{"formula": "CrSrO4", "sg": "I4_1/amd", "experiment": "CrSrO4 (P21/c): volume 14.26 Å³/atom (diffraction)", "xc": "MACE-MPA-0 (machine-learned potential)", "mean atomic volume [Å^3/atom]": 16}
{"formula": "In4PAs3", "sg": "R3m", "case": "under an applied pressure of 1 GPa", "xc": "GFN1-xTB (tight binding)", "mean atomic volume [Å^3/atom]": 27}
{"formula": "10H-ZnS", "experiment": "volume 19.76 Å³/atom (10-layer polytype, diffraction)", "xc": "GGA-PBE", "mean atomic volume [Å^3/atom]": 20}
{"formula": "Sb2SSeI2", "sg": "Pmn2_1", "case": "uniaxial [010] strain of -1.2%", "xc": "MACE-MPA-0+D3(BJ) (machine-learned potential)", "mean atomic volume [Å^3/atom]": 31}
{"formula": "TiTaNbCo9", "sg": "P4mm", "case": "+1% biaxial strain in the (001) plane", "xc": "GGA-PBE", "mean atomic volume [Å^3/atom]": 12}
{"formula": "Zn2SrGe2", "sg": "I4/mmm", "xc": "r²SCAN", "mean atomic volume [Å^3/atom]": 20}
{"formula": "NbZrN2", "sg": "P3m1", "xc": "GGA-PBE", "mean atomic volume [Å^3/atom]": 11}
{"formula": "Ruddlesden-Popper SnSr2O4", "sg": "I4/mmm", "case": "-1% isotropic strain within the (001) plane", "xc": "GGA-PBEsol", "mean atomic volume [Å^3/atom]": 15}
{"formula": "In3NP2", "sg": "P3m1", "xc": "PET-MAD-S 1.6 (machine-learned potential)", "mean atomic volume [Å^3/atom]": 22}
{"formula": "argutite (GeO2)", "case": "-1% isotropic strain within the (100) plane", "experiment": "unstrained GeO2 (P42/mnm): volume 9.26 Å³/atom (diffraction)", "xc": "revPBE+D3(BJ)", "mean atomic volume [Å^3/atom]": 9}
{"formula": "rock-salt TaC", "sg": "Fm-3m", "case": "under an applied pressure of 10 GPa", "experiment": "TaC (Fm-3m) at ambient pressure: volume 11.04 Å³/atom (diffraction)", "xc": "GGA-PBEsol", "mean atomic volume [Å^3/atom]": 11}
{"formula": "PtNi3GeSi3", "sg": "Pm", "case": "+3% uniaxial strain along [100]", "xc": "DFT-LDA", "mean atomic volume [Å^3/atom]": 13}
{"formula": "SnSi2O6", "sg": "C222", "xc": "GGA-PBEsol", "mean atomic volume [Å^3/atom]": 16}
{"formula": "ZnBeSeTe", "sg": "P3m1", "case": "+3% isotropic strain within the (0001) plane", "xc": "GGA-PBEsol", "mean atomic volume [Å^3/atom]": 23}
{"formula": "NaCl-type SrS", "experiment": "volume 27.26 Å³/atom (diffraction)", "xc": "r²SCAN", "mean atomic volume [Å^3/atom]": 28}
{"formula": "Sn2GeSi", "sg": "P-4m2", "xc": "DFT-LDA", "mean atomic volume [Å^3/atom]": 27}
{"formula": "Al2AsSb", "sg": "R3m", "case": "+1% uniaxial strain along [11-20]", "xc": "optB88-vdW", "mean atomic volume [Å^3/atom]": 27}
{"formula": "TiHfSr2O6", "sg": "Amm2", "case": "-1.5% isotropic strain within the (001) plane", "xc": "r²SCAN", "mean atomic volume [Å^3/atom]": 13}
{"formula": "BiMn", "sg": "P6_3/mmc", "case": "-1.2% isotropic strain within the (0001) plane", "experiment": "unstrained BiMn (P63/mmc): volume 24.50 Å³/atom (diffraction)", "xc": "rVV10", "mean atomic volume [Å^3/atom]": 23}
{"formula": "SnSi5C6", "sg": "C2", "case": "under an applied pressure of 20 GPa", "xc": "PET-OMat-S (machine-learned potential)", "mean atomic volume [Å^3/atom]": 10}
{"formula": "TiHfC2", "sg": "R-3m", "xc": "PET-OMat-S (machine-learned potential)", "mean atomic volume [Å^3/atom]": 11}
{"formula": "Si4C", "sg": "Cm", "xc": "r²SCAN", "mean atomic volume [Å^3/atom]": 16}
{"formula": "NiCo3Si8", "sg": "R-3m", "case": "under an applied pressure of 10 GPa", "xc": "GFN1-xTB (tight binding)", "mean atomic volume [Å^3/atom]": 13}
{"formula": "Hf3N4", "sg": "I-43d", "xc": "GGA-PBE", "mean atomic volume [Å^3/atom]": 16}
{"formula": "Bi2TeSe", "sg": "P3m1", "case": "+1.5% biaxial strain in the (0001) plane", "xc": "GFN1-xTB (tight binding)", "mean atomic volume [Å^3/atom]": 29}
{"formula": "NiFe", "sg": "R-3m", "case": "+1.5% biaxial strain in the (0001) plane", "experiment": "unstrained NiFe (P4/mmm): volume 11.49 Å³/atom (diffraction)", "xc": "EAM (force field)", "mean atomic volume [Å^3/atom]": 11}
{"formula": "Mn3TeO6", "sg": "R-3", "case": "-2.25% isotropic strain within the (11-20) plane", "experiment": "unstrained Mn3TeO6 (R-3): volume 12.11 Å³/atom (293 K, diffraction)", "xc": "r²SCAN", "remark": "not the ground state", "mean atomic volume [Å^3/atom]": 12}
{"formula": "VBiS4", "sg": "P-6m2", "xc": "PBE+D3(BJ)", "mean atomic volume [Å^3/atom]": 20}
{"formula": "ZrPbSe3", "sg": "R3m", "xc": "DFT-LDA", "mean atomic volume [Å^3/atom]": 25}
{"formula": "rock-salt TiN", "sg": "Fm-3m", "experiment": "volume 9.51 Å³/atom (diffraction)", "xc": "GGA-PBEsol", "mean atomic volume [Å^3/atom]": 9}
{"formula": "CoPd3GeSi3", "sg": "Pm", "case": "at 2 GPa", "xc": "optB86b-vdW", "mean atomic volume [Å^3/atom]": 14}
{"formula": "ZnSiN2", "sg": "P3m1", "case": "+1% biaxial strain in the (11-20) plane", "xc": "PET-MAD-S 1.6 (machine-learned potential)", "mean atomic volume [Å^3/atom]": 11}